Computed values

[SevenNet-l3i5 (machine-learned potential)] rock salt VN: shear modulus (Hill average) = 40.35 GPa, Young's modulus (Hill average) = 116.2 GPa, elastic constant C11 = 544.7 GPa, elastic constant C12 = 216.5 GPa, elastic constant C44 = 6.77 GPa, Poisson's ratio (Hill average) = 0.441 [measured: shear modulus 159 GPa (isotropic average), Young's modulus 357 GPa (NaCl type); VN (Fm-3m): C12 135 GPa (film, line-focus acoustic microscopy), Poisson's ratio 0.256 (film, VRH average of measured elastic constants); VN (cubic, Fm-3m): C11 530 GPa (epitaxial single-crystal film on MgO(001), 1.2 um thick, SAW velocity directional variation), C44 132 GPa (epitaxial single-crystal film on MgO(001), 2.6 um thick, SAW velocity directional variation)]
[DFT (PBE)] Sn2FeMn5 in Amm2, at 15 GPa (remark: doubtful): density of states within about 0.2 eV of the Fermi level = 0.661 states/eV per atom, spin polarisation near the Fermi level = 10.04 %
[DFT (PBEsol)] SnGeSTe in R3m: elastic constant C33 = 51.39 GPa, elastic constant C44 = 33.60 GPa, Poisson's ratio (Hill average) = 0.238, longitudinal speed of sound in a polycrystal = 3.761 km/s, transverse speed of sound in a polycrystal = 2.206 km/s, elastic Debye temperature = 245.5 K
[DFT (LDA)] NiFe2Mn in P4/mmm, +1% uniaxial strain along [001] (remark: doubtful): net moment = 0.54 μB per atom
[DFT (r2SCAN)] Ti2LaS4I in P4/mmm: computed band gap = 0.00 eV
[DFT (PBEsol)] B1 PbTe: volume = 33.4 Å³ per atom [measured: volume 33.61 Å³/atom (298 K, diffraction)]
[PET-OMAD-S (machine-learned potential)] ScBAl2N4 in P3m1: energy of formation = -1.17 eV per atom
[DFT (LDA)] GeSi5 in P3m1: computed band gap = 0.48 eV
[SevenNet-0 (machine-learned potential)] ordered In0.75Al0.25P in P-43m, -1.2% biaxial strain in the (001) plane: volume = 24.6 Å³ per atom
[DFT (PBE)] BaCuRuAs2 in I-4m2, +3% uniaxial strain along [001]: volume = 21.8 Å³ per atom
[GFN1-xTB (tight binding)] MoW2S4Se2, 2D sheet: mean electron mass = 0.51 electron masses
[DFT (r2SCAN)] ordered Ge0.7Sn0.3 in Imm2 (remark: doubtful): density of states within about 0.2 eV of the Fermi level = 0.018 states/eV per atom
[GFN1-xTB (tight binding)] AlInPAs in Pmm2, +5.4% shear strain between [100] and [010]: energy relative to the unstrained cell = 3.851 meV/atom, shear stress = 0.958 GPa
[GW (G0W0@LDA)] cuprite Cu2O: computed smallest direct gap = 1.396 eV [measured: band gap 2.0 eV (0 K)]
[DFT (r2SCAN)] Cu4InGa3O8 in P-3m1: mean electron mass = 0.56 electron masses
[GW (G0W0@PBE)] Sc2AlN3 in P-3m1: computed band gap = 1.33 eV
[DFT (PBEsol)] HgCuAs in P4/nmm, at 1.5 GPa: density of states within about 0.2 eV of the Fermi level = 0.317 states/eV per atom
[DFT (PBE)] GaScMgO4 in R3m, +3% uniaxial strain along [0001] (remark: doubtful): hole mass (harmonic mean over directions) = 2.540 m_e
[DFT (PBE)] MnCuRbN2 in P-4m2: net moment = 0.60 μB per atom
[DFT (PBE)] Al2GaN3 in P3m1, +2% uniaxial strain along [0001]: volume = 11.4 Å³ per atom
[r2SCAN+rVV10] Sn2SiC in R3m, at 6 GPa: density of states within about 0.2 eV of the Fermi level = 0.365 states/eV per atom, mean Fermi velocity = 8.064 10⁵ m/s
[DFT (PBEsol)] PrOBr in P4/nmm: volume = 20.6 Å³ per atom [measured: volume 20.59 Å³/atom (293 K, diffraction)]
[DFT (PBEsol)] Cd5Hg2S6Te in R3m: volume = 26.2 Å³ per atom
[PW91] GaNi2 in P63/mmc (remark: doubtful): density of states within about 0.2 eV of the Fermi level = 0.487 states/eV per atom